compound  symmetry  case  functional  remark  result  experiment
ThNF  R-3m  Ta substituting for Th, 1 in 8  HISS  -  calculated width of the largest electronic gap close to E<sub>F</sub> 2.889 eV; calculated electronic gap between occupied and empty levels 1.076 eV; net spin magnetic moment per cell 1 Bohr magnetons; largest on-site spin moment 0.040 Bohr magnetons  undoped ThNF (R-3m): band gap = 3.0 eV (approximate experimental value)
BeCd4S5  I-4  -  r²SCAN  -  calculated width of the largest electronic gap close to E<sub>F</sub> 2.034 eV; calculated electronic gap between occupied and empty levels 2.034 eV  -
Pd<sub>2</sub>ZnIn  Fm-3m  -  PBEsol  -  electronic DOS in a window of about ±0.2 eV centered on the Fermi energy 0.368 states/eV per atom; mean Fermi speed 9.653 10⁵ m/s  -
wurtzite manganese selenide(10-10) surface  -  film 14.3 angstroms in thickness  HSE06  not the ground state  surface energy per unit area 0.41 J/m2  -
Ca<sub>2</sub>In<sub>8</sub>Sn  Cmmm  substitutional Sr impurity at the Ca site (SrCa), 1/6 substitution  HSE06  -  substitution energy 0.09 eV  -
tetragonal iron disilicide  -  substitutional Nb impurity at the Si site (NbSi), 1/16 substitution  r²SCAN  -  unit cell dimension a 2.684 angstrom; c 5.223 angstrom; ⟨d⟩ from the doped site to its 5 NNs 2.560 angstrom; change in average atomic volume 2.520 %  -
VPt<sub>3</sub>(311) surface  Pm-3m  film 3.5 angstroms in thickness  PBEsol  -  mean nearest-neighbor separation 2.526 angstrom; film thickness (nucleus to nucleus) 2.325 angstrom; shortest interatomic distance 2.469 angstrom  -
SiSn  P1  substitutional As impurity at the Sn site (AsSn) (next to 2 Si and 2 Sn), 1/16 substitution  PBEsol  -  electronic DOS in a window of about ±0.4 eV centered on the Fermi energy 0.208 states/eV per atom  -
WMoSeTe3  P3m1  Bi substituting for Mo (site 1 of 2), 1 in 6  optB88-vdW  doubtful: it includes the strain energy of another functional's geometry  substitution energy 3.59 eV  -
Na2CdBr4  Cmmm  -  PBEsol  -  enthalpy of formation -1.39 eV atom⁻¹  -
Zr<sub>2</sub>TaWC<sub>4</sub>  P2/m  neutral Zr monovacancy (VZr) (site 1 of 2), 32-site supercell  r2SCAN+SOC  -  electronic DOS in a window of about ±0.4 eV centered on the Fermi energy 0.269 states/eV per atom  -
Rh<sub>5</sub>Te<sub>8</sub>  P-3m1  -  PBEsol  -  electronic DOS in a window of about ±0.4 eV centered on the Fermi energy 0.539 states/eV per atom  -
Zr<sub>3</sub>Mn<sub>3</sub>Ir<sub>3</sub>Si<sub>2</sub>Ge  Imm2  -  PBEsol  doubtful  electron effective mass m* 1.44 m_e  -
Ag<sub>2</sub>CuAl<sub>2</sub>  R-3m  -  EAM (force field)  -  volume per atom 15.9 A^3/atom  -
Mg<sub>4</sub>Pd<sub>2</sub>Ag<sub>3</sub>  P-3m1  -  PBEsol  -  enthalpy of formation -0.40 eV atom⁻¹  -
NiCu<sub>6</sub>Zn  P4/mmm  substitutional Li impurity at the Cu site (LiCu) (site 1 of 2), 1/24 substitution  r2SCAN+rVV10+SOC  -  electronic DOS in a window of about ±0.4 eV centered on the Fermi energy 0.347 states/eV per atom  -